Calculated properties

crystal  space group  theory  remark  result  lab value
Np2SrCsO7  No. 12  r2SCAN+U  -  calculated least direct gap 1.76 eV; calculated band gap with spin-orbit coupling 1.38 eV  -
Rb2InWF6  Fm-3m  r2SCAN+U  -  calculated least direct gap 3.54 eV; calculated band gap with spin-orbit coupling 3.37 eV  -
BaAlBO3F2  No. 176  HSE06 hybrid DFT  -  calculated least direct gap 8.52 eV; calculated band gap with spin-orbit coupling 8.29 eV  BaAlBO3F2 (P-62c): optical gap = 7.52 eV (UV absorption edge)
PuKO2  No. 166  r2SCAN meta-GGA  -  calculated least direct gap 0.58 eV; calculated band gap with spin-orbit coupling 0.37 eV  -
BeLuRbF6  No. 11  r2SCAN meta-GGA  -  calculated least direct gap 7.93 eV  -
Mg2SrSb2  No. 164  HSE06 hybrid DFT  -  calculated least direct gap 2.20 eV; calculated band gap with spin-orbit coupling 1.27 eV; calculated least direct gap with spin-orbit coupling 1.98 eV  -
PuAc2Ca3N6  No. 12  HSE06 hybrid DFT  -  calculated least direct gap 1.83 eV  -
VTl2I4Br2  No. 12  HSE06 hybrid DFT  -  calculated least direct gap 1.19 eV; calculated band gap with spin-orbit coupling 1.00 eV  -
C11H11N3O7  No. 2  HSE06 hybrid DFT  -  calculated least direct gap 3.87 eV; calculated band gap with spin-orbit coupling 3.87 eV  -
Mg2BaF6  No. 123  HSE06 hybrid DFT  -  calculated least direct gap 9.52 eV; calculated band gap with spin-orbit coupling 9.37 eV  -
Ba3P4O13  P-1  HSE06 hybrid DFT  -  calculated least direct gap 7.12 eV; calculated band gap with spin-orbit coupling 7.12 eV  -
Fr3Y(AsO4)2  P-3m1  HSE06 hybrid DFT  -  calculated least direct gap 5.70 eV; calculated band gap with spin-orbit coupling 5.53 eV; calculated least direct gap with spin-orbit coupling 5.67 eV  -
C15H14N2O  No. 4  r2SCAN+rVV10  -  calculated least direct gap 2.93 eV  -
C16H13FN2O6  P21  HSE06 hybrid DFT  -  calculated least direct gap 4.54 eV; calculated band gap with spin-orbit coupling 4.54 eV  -
Cu(HSeO3)2·2H2O  No. 14  HSE06 hybrid DFT  -  calculated least direct gap 4.07 eV  -
Al2CdTe2Se2  No. 1  r2SCAN+rVV10  -  calculated least direct gap 2.31 eV; calculated band gap with spin-orbit coupling 2.16 eV  -
LaI3O9  No. 9  r2SCAN meta-GGA  -  calculated least direct gap 3.71 eV; calculated band gap with spin-orbit coupling 3.55 eV  -
Cs3TbY2S6  C2/m  HSE06 hybrid DFT  4f levels left out  calculated least direct gap 3.37 eV  -
LaHPo  No. 187  HSE06 hybrid DFT  -  calculated least direct gap 2.53 eV; calculated band gap with spin-orbit coupling 1.54 eV; calculated least direct gap with spin-orbit coupling 1.92 eV  -
Mo2MgO4  No. 8  HSE06 hybrid DFT  -  calculated least direct gap 1.48 eV  -
SrCo2(PO4)2·2H2O  No. 12  HSE06 hybrid DFT  -  calculated least direct gap 4.62 eV  -
BiLiNa2Cl6  No. 146  HSE06 hybrid DFT  -  calculated least direct gap 5.08 eV; calculated band gap with spin-orbit coupling 3.78 eV; calculated least direct gap with spin-orbit coupling 3.96 eV  -
SrSnP2O8  No. 15  HSE06 hybrid DFT  -  calculated least direct gap 6.04 eV; calculated band gap with spin-orbit coupling 5.83 eV; calculated least direct gap with spin-orbit coupling 6.04 eV  SrSnP2O8 (phase not stated): optical gap = 3.76 eV (UV absorption edge, UV-Vis absorption)
Sr3VB3O9  No. 148  HSE06 hybrid DFT  -  calculated least direct gap 3.24 eV  -